At the HSE06 level, Sn2GePb9 (P3m1) shows a mean atomic volume of 38.8 Å3/atom.
When unstrained Al (Fm-3m) is measured, the volume is 16.41 Å³/atom (diffraction). At the LAK level, face-centered cubic Al (ε_[111] = -2.4%, uniaxial) (remark: doubtful: the k-mesh, or the interpolation on it, may be too coarse) shows a mean atomic volume of 15.6 Å3/atom.
According to Tersoff (force field), Ge5Si3 (Cm) ((010) plane strained biaxially by +1%) has a mean atomic volume of 21.9 Å3/atom.
At the HSE06 level, In2CaBaAsP (C2/m) shows a mean atomic volume of 28.7 Å3/atom.
At the rVV10 level, BiZnCl (Cmcm) shows a mean atomic volume of 29.4 Å3/atom.
According to rSCAN, half-Heusler PtHfGe has a mean atomic volume of 19.2 Å3/atom.
At the r2SCAN+SOC level, WLaN2 (P4/mmm) shows a mean atomic volume of 14.4 Å3/atom.
In the lab, NbS (P-6m2) shows a volume of 15.55 Å³/atom (diffraction). At the LDA level, NbS (P-6m2) shows a mean atomic volume of 15.0 Å3/atom.
At the GGA-PBEsol level, Mg2Pb3S3Se2 (R-3m) (+1% biaxial strain in the (10-10) plane) shows a mean atomic volume of 23.7 Å3/atom.
According to MS0, Mg2Zn2S3Te (P3m1) has a mean atomic volume of 23.5 Å3/atom.
At the HSE06 level, Cu2AgAsO4 (I-42m) (remark: doubtful: it relaxed to a cell whose proportions differ from the given one's by over 8%) shows a mean atomic volume of 13.0 Å3/atom.
According to r²SCAN, Hg4CdMgTe6 (P3m1) has a mean atomic volume of 35.2 Å3/atom.